{"formula": "CuMo3WTa", "sg": "R3m", "xc": "EAM (force field)", "minimum optical phonon frequency ω_min at the Γ point (imaginary modes negative) [cm^-1]": 40.56}
{"formula": "MgBa2B6O12", "sg": "R-3", "measured": "a = 7.094, c = 16.721 Å (single crystal, single-crystal X-ray diffraction)", "xc": "DFT (PBE)", "cell parameter a [Å]": 7.151, "unit-cell parameter c [Å]": 17.07, "calculated density [g/cm3]": 3.663, "mean distance to the closest neighbouring atom [Å]": 1.531}
{"formula": "PtAsF", "case": "ultrathin sheet, +0.75% uniaxial strain in its plane, at right angles to a shortest lattice vector", "xc": "hybrid DFT (HSE06)", "computed VBM–CBM gap [eV]": 2.74}
{"formula": "cubic perovskite lanthanum scandate", "sg": "Pm-3m", "xc": "PW91", "ΔEf [eV/atom]": -3.58}
{"formula": "wurtzite aluminum antimonide", "case": "-4.5% biaxial strain in the (0001) plane", "measured": "unstrained AlSb (F-43m): hole mass = 0.4 m_e", "xc": "DFT-LDA", "direction-averaged hole mass mh (harmonic mean) [mₑ]": 0.240, "strain energy [meV atom⁻¹]": 49.62, "average in-plane stress (tensile positive) [GPa]": -6.601}
{"formula": "NaTi4BiO8", "sg": "R3m", "xc": "DFT (PBE)", "atomic volume [Å³/atom]": 12.3}
{"formula": "Ag3Na5O4", "sg": "I4/mmm", "xc": "MACE-MPA-0 (machine-learned potential)", "Hill-averaged shear modulus GH [GPa]": 25.48, "Young's modulus E in the Hill approximation [GPa]": 63.28, "C11 [GPa]": 60.29, "C12 [GPa]": 18.15, "C13 [GPa]": 14.66, "C33 [GPa]": 193.4}
{"formula": "MoV4As3", "sg": "I4/mcm", "xc": "DFT (PBE)", "ΔEf [eV/atom]": -0.34}